When fcc aluminium (+1% [001] uniaxial strain) is calculated with vdW-DF, the basal-plane resistivity scaling figure of merit (ρ_0λ) is 5.053 10⁻¹⁶ Ω m², the ρλ along the c-axis is 5.037 10⁻¹⁶ Ω m², the strain energy is 0.715 meV/atom and the applied uniaxial stress (σ > 0 for tension) is 1.036 GPa. When NiCuRu2 in P3m1, No. 156 (in the unit cell of Ru2IrNi) is calculated with DFT (r2SCAN), the basal-plane resistivity scaling figure of merit (ρ_0λ) is 6.815 10⁻¹⁶ Ω m² and the ρλ along the c-axis is 9.946 10⁻¹⁶ Ω m². We ran DFT (PBE) on B2 AgSc (+1% [001] uniaxial strain) and found that its basal-plane resistivity scaling figure of merit (ρ_0λ) is 10.85 10⁻¹⁶ Ω m², its ρλ along the c-axis is 10.37 10⁻¹⁶ Ω m², its strain energy is 0.068 meV/atom and its applied uniaxial stress (σ > 0 for tension) is 0.251 GPa. When Nb2CN in P3m1, No. 156 is calculated with DFT (r2SCAN), the basal-plane resistivity scaling figure of merit (ρ_0λ) is 13.08 10⁻¹⁶ Ω m² and the ρλ along the c-axis is 6.245 10⁻¹⁶ Ω m². We ran DFT (LDA) on Y2Si in R-3m, No. 166 and found that its basal-plane resistivity scaling figure of merit (ρ_0λ) is 18.70 10⁻¹⁶ Ω m² and its ρλ along the c-axis is 22.26 10⁻¹⁶ Ω m². When wolfram in Im-3m, No. 229 (biaxially strained by +2% in the (111) plane, cell otherwise fixed) is calculated with DFT (LDA), the basal-plane resistivity scaling figure of merit (ρ_0λ) is 8.147 10⁻¹⁶ Ω m², the ρλ along the c-axis is 7.862 10⁻¹⁶ Ω m², the strain energy is 27.81 meV/atom and the ⟨σ_∥⟩ (tension positive) is 13.97 GPa. We ran DFT (PBEsol) on AlB2-type yttrium diboride and found that its basal-plane resistivity scaling figure of merit (ρ_0λ) is 10.05 10⁻¹⁶ Ω m² and its ρλ along the c-axis is 14.26 10⁻¹⁶ Ω m². We ran DFT (r2SCAN) on NiAs-type palladium monoantimonide (biaxial ε_∥ = +3%, (0001) plane) and found that its basal-plane resistivity scaling figure of merit (ρ_0λ) is 9.774 10⁻¹⁶ Ω m², its ρλ along the c-axis is 10.57 10⁻¹⁶ Ω m², its strain energy is 19.40 meV/atom and its ⟨σ_∥⟩ (tension positive) is 4.794 GPa. When fcc Ir in Fm-3m (+3% biaxial strain in the (001) plane, other dimensions held) is calculated with DFT (PBEsol), the basal-plane resistivity scaling figure of merit (ρ_0λ) is 3.719 10⁻¹⁶ Ω m², the ρλ along the c-axis is 3.981 10⁻¹⁶ Ω m², the strain energy is 64.37 meV/atom and the ⟨σ_∥⟩ (tension positive) is 22.62 GPa. We ran DFT (PBEsol) on tetra-auricupride (CuAu) (biaxial ε_∥ = +1.5%, (001) plane) and found that its basal-plane resistivity scaling figure of merit (ρ_0λ) is 7.343 10⁻¹⁶ Ω m², its ρλ along the c-axis is 8.623 10⁻¹⁶ Ω m² and its ⟨σ_∥⟩ (tension positive) is 1.229 GPa. When MoGeSi in I4mm, No. 107 is calculated with DFT (PBEsol), the basal-plane resistivity scaling figure of merit (ρ_0λ) is 62.06 10⁻¹⁶ Ω m², the ρλ along the c-axis is 45.43 10⁻¹⁶ Ω m², the Poisson's ratio (Voigt–Reuss–Hill average) is 0.170, the polycrystalline P-wave velocity is 7.384 km/s, the polycrystalline transverse sound velocity is 4.658 km/s and the Debye characteristic temperature from elastic data is 632.6 K. When ordered Hf0.5Ti0.5B in P4/mmm, No. 123 (in the unit cell of HfTiC2) is calculated with DFT (PBEsol), the basal-plane resistivity scaling figure of merit (ρ_0λ) is 6.210 10⁻¹⁶ Ω m² and the ρλ along the c-axis is 6.161 10⁻¹⁶ Ω m². We ran DFT (PBEsol) on yttrium disilicide in I4/mmm, No. 139 and found that its basal-plane resistivity scaling figure of merit (ρ_0λ) is 15.09 10⁻¹⁶ Ω m² and its ρλ along the c-axis is 12.15 10⁻¹⁶ Ω m². When elemental rubidium in Im-3m, No. 229 (biaxial ε_∥ = -1.6%, (001) plane) is calculated with PBE+SOC, the basal-plane resistivity scaling figure of merit (ρ_0λ) is 22.15 10⁻¹⁶ Ω m², the ρλ along the c-axis is 22.18 10⁻¹⁶ Ω m² and the ⟨σ_∥⟩ (tension positive) is -0.098 GPa. When HfVNbN3 in I4mm is calculated with DFT (PBEsol), the basal-plane resistivity scaling figure of merit (ρ_0λ) is 4.648 10⁻¹⁶ Ω m², the ρλ along the c-axis is 164.1 10⁻¹⁶ Ω m², the Poisson's ratio (Voigt–Reuss–Hill average) is 0.334, the polycrystalline P-wave velocity is 6.732 km/s, the polycrystalline transverse sound velocity is 3.364 km/s and the Debye characteristic temperature from elastic data is 515.6 K. When Cu3Au-type InPt3 (biaxially strained by -1.5% in the (001) plane, cell otherwise fixed) is calculated with DFT (r2SCAN), the basal-plane resistivity scaling figure of merit (ρ_0λ) is 9.152 10⁻¹⁶ Ω m², the ρλ along the c-axis is 9.867 10⁻¹⁶ Ω m², the strain energy is 11.49 meV/atom and the ⟨σ_∥⟩ (tension positive) is -7.911 GPa. When HfTi2CN2 in I4mm, No. 107 is calculated with DFT (PBEsol), the basal-plane resistivity scaling figure of merit (ρ_0λ) is 7.949 10⁻¹⁶ Ω m², the ρλ along the c-axis is 18.17 10⁻¹⁶ Ω m², the Poisson's ratio (Voigt–Reuss–Hill average) is 0.211, the polycrystalline P-wave velocity is 7.967 km/s, the polycrystalline transverse sound velocity is 4.820 km/s and the Debye characteristic temperature from elastic data is 728.3 K. We ran DFT (r2SCAN) on TaZr2C2N in P-3m1, No. 164 and found that its basal-plane resistivity scaling figure of merit (ρ_0λ) is 10.39 10⁻¹⁶ Ω m², its ρλ along the c-axis is 17.01 10⁻¹⁶ Ω m², its Poisson's ratio (Voigt–Reuss–Hill average) is 0.219, its polycrystalline P-wave velocity is 7.554 km/s, its polycrystalline transverse sound velocity is 4.533 km/s and its Debye characteristic temperature from elastic data is 651.5 K. We ran DFT (r2SCAN) on NbHfN2 in P-6m2, No. 187 and found that its basal-plane resistivity scaling figure of merit (ρ_0λ) is 11.04 10⁻¹⁶ Ω m² and its ρλ along the c-axis is 35.20 10⁻¹⁶ Ω m². We ran DFT (PBEsol) on fluorite-type Ga2Au (biaxial ε_∥ = -1.5%, (001) plane) and found that its basal-plane resistivity scaling figure of merit (ρ_0λ) is 11.05 10⁻¹⁶ Ω m², its ρλ along the c-axis is 9.622 10⁻¹⁶ Ω m² and its ⟨σ_∥⟩ (tension positive) is -1.226 GPa. We ran DFT (PBEsol) on tetragonal diplatinum silicide (biaxial ε_∥ = -0.5%, (001) plane) and found that its basal-plane resistivity scaling figure of merit (ρ_0λ) is 17.04 10⁻¹⁶ Ω m², its ρλ along the c-axis is 6.233 10⁻¹⁶ Ω m², its strain energy is 0.887 meV/atom and its ⟨σ_∥⟩ (tension positive) is -1.827 GPa. We ran DFT (PBE) on Ir2RhPt in P4mm and found that its basal-plane resistivity scaling figure of merit (ρ_0λ) is 4.357 10⁻¹⁶ Ω m² and its ρλ along the c-axis is 6.791 10⁻¹⁶ Ω m². When IrRuWTi in P4mm, No. 99 (in the unit cell of TiWRuCu) is calculated with DFT (r2SCAN), the basal-plane resistivity scaling figure of merit (ρ_0λ) is 7.360 10⁻¹⁶ Ω m² and the ρλ along the c-axis is 27.30 10⁻¹⁶ Ω m². When CdLaGe in P6_3mc, No. 186 is calculated with DFT (PBEsol), the basal-plane resistivity scaling figure of merit (ρ_0λ) is 15.91 10⁻¹⁶ Ω m², the ρλ along the c-axis is 15.21 10⁻¹⁶ Ω m², the Poisson's ratio (Voigt–Reuss–Hill average) is 0.254, the polycrystalline P-wave velocity is 4.079 km/s, the polycrystalline transverse sound velocity is 2.344 km/s and the Debye characteristic temperature from elastic data is 266.2 K. We ran DFT (r2SCAN) on TiTaW2 in P4mm and found that its basal-plane resistivity scaling figure of merit (ρ_0λ) is 5.386 10⁻¹⁶ Ω m² and its ρλ along the c-axis is 8.492 10⁻¹⁶ Ω m². When NbTiTaN3 in I4mm, No. 107 is calculated with DFT (PBEsol), the basal-plane resistivity scaling figure of merit (ρ_0λ) is 4.655 10⁻¹⁶ Ω m², the ρλ along the c-axis is 6.433 10⁻¹⁶ Ω m², the Poisson's ratio (Voigt–Reuss–Hill average) is 0.277, the polycrystalline P-wave velocity is 7.504 km/s, the polycrystalline transverse sound velocity is 4.168 km/s and the Debye characteristic temperature from elastic data is 638.7 K. When NbTiTaN3 (alloy, Fm-3m) is measured, the Debye temperature is 673 K (calorimetric, T^3 term of low-temperature heat capacity). We ran WC on metallic silver in Fm-3m, No. 225 (biaxial ε_∥ = -1%, (001) plane) and found that its basal-plane resistivity scaling figure of merit (ρ_0λ) is 8.448 10⁻¹⁶ Ω m², its ρλ along the c-axis is 8.416 10⁻¹⁶ Ω m², its strain energy is 0.830 meV/atom and its ⟨σ_∥⟩ (tension positive) is -0.640 GPa. When gamma titanium monoaluminide (pressurized to 6 GPa) is calculated with DFT (PBEsol), the basal-plane resistivity scaling figure of merit (ρ_0λ) is 7.699 10⁻¹⁶ Ω m² and the ρλ along the c-axis is 9.834 10⁻¹⁶ Ω m². We ran DFT (LDA) on B2 rhodium aluminide in Pm-3m, No. 221 (-1% [111] uniaxial strain) and found that its basal-plane resistivity scaling figure of merit (ρ_0λ) is 16.53 10⁻¹⁶ Ω m², its ρλ along the c-axis is 16.95 10⁻¹⁶ Ω m², its strain energy is 1.387 meV/atom and its applied uniaxial stress (σ > 0 for tension) is -3.291 GPa. We ran DFT (PBEsol) on ordered W0.5Mo0.5N in P-6m2, No. 187 and found that its basal-plane resistivity scaling figure of merit (ρ_0λ) is 5.964 10⁻¹⁶ Ω m² and its ρλ along the c-axis is 4.698 10⁻¹⁶ Ω m². We ran DFT (r2SCAN) on CuAl in P3m1, No. 156 and found that its basal-plane resistivity scaling figure of merit (ρ_0λ) is 10.77 10⁻¹⁶ Ω m² and its ρλ along the c-axis is 10.91 10⁻¹⁶ Ω m². We ran DFT (PBEsol) on Ti2TaC2N in P-3m1, No. 164 and found that its basal-plane resistivity scaling figure of merit (ρ_0λ) is 8.193 10⁻¹⁶ Ω m², its ρλ along the c-axis is 9.084 10⁻¹⁶ Ω m², its Poisson's ratio (Voigt–Reuss–Hill average) is 0.211, its polycrystalline P-wave velocity is 8.231 km/s, its polycrystalline transverse sound velocity is 4.979 km/s and its Debye characteristic temperature from elastic data is 758.7 K.